## Sc2CoVO6 in R3
DFT (r2SCAN) results
average volume per atom: 10.7 Å^3/atom

## Fe10CoPd in P-1
hybrid DFT (HSE06) results
average volume per atom: 12.5 Å^3/atom

## AlB4NP4 in R3m, at 5 GPa
hybrid DFT (HSE06) results
average volume per atom: 11.5 Å^3/atom

## Ni4In in Imma
DFT (PBEsol) results
average volume per atom: 12.2 Å^3/atom

## CoPt in P-3m1, +1% (0001) biaxial strain
SevenNet-l3i5 (machine-learned potential) results
remark: doubtful: it relaxed to a cell whose proportions differ from the given one's by over 8%
average volume per atom: 14.1 Å^3/atom
experiment: unstrained CoPt (P4/mmm): volume 13.34 Å³/atom (diffraction)

## dipotassium ditelluride in Pbam, lattice fixed to that of RbTe
MS2 results
calculated min. direct gap: 1.236 eV

## BaMgTe2 in P4/mmm
DFT-LDA results
formation energy: -1.07 eV atom⁻¹

## Cd7BeS6Se2 in P3m1
TPSS results
remark: doubtful: it includes the strain energy of another functional's geometry
formation energy: -0.61 eV atom⁻¹

## Fe2AgGa3 in P4/mmm, magnetic ordering: ferromagnetic
PBEsol+SOC results
net spin moment: 0.13 Bohr magnetons per atom

## CrCo in Pnma
RPA@r2SCAN results
formation energy: 0.14 eV atom⁻¹

## Li2SiSeO6 in R3, on the lattice of Li2SiTeO6
hybrid DFT (HSE06) results
K_0: 66 GPa

## MnPtGa2 in P4/mmm
WC results
remark: not the ground state
average volume per atom: 13.9 Å^3/atom

## ZnGa2SeTe3 in C2
hybrid DFT (HSE06) results
average volume per atom: 29.2 Å^3/atom

## TiVInC in P63mc
DFT-LDA results
average volume per atom: 13.4 Å^3/atom

## Re3Si in Fm-3m
hybrid DFT (HSE06) results
average volume per atom: 13.9 Å^3/atom

## VNiAs in Pnma, uniaxial strain ∥ [100]: +1%
DFT (r2SCAN) results
DOS near E_F (about ±0.4 eV): 0.631 states/eV per atom
strain energy per atom: 0.618 meV/atom
longitudinal stress in uniaxial tension (+) or compression (−): 1.534 GPa